Simulation summary

According to HSE06 hybrid DFT, a substitutional Zr impurity at the Ni site (14-fold site) in hexagonal dinickel germanide (space group #194) (site fraction 1/24) has a density of electronic states g(E) within roughly 0.4 eV on either side of the Fermi level of 0.358 states/eV per atom.
According to r2SCAN+rVV10+SOC, Zn4TeSe3 (space group I4mm) has a volume per atom of 24 Å³ per atom.
According to GGA-PBEsol, hexagonal CeRhPb (space group #189) has a length of lattice vector a of 7.540 angstrom, a unit-cell parameter c of 4.011 angstrom, a density of 11.36 g cm⁻³, a mean nearest-neighbour (NN) spacing of 2.884 angstrom and a minimum interatomic distance of 2.793 angstrom. Experiment gives CeRhPb (P-62m) a = 7.671, c = 4.027 Å.
According to HSE06 hybrid DFT, orthorhombic NiZn2O4 (space group #74) has a density of electronic states g(E) within roughly 0.4 eV on either side of the Fermi level of 0.006 states/eV per atom.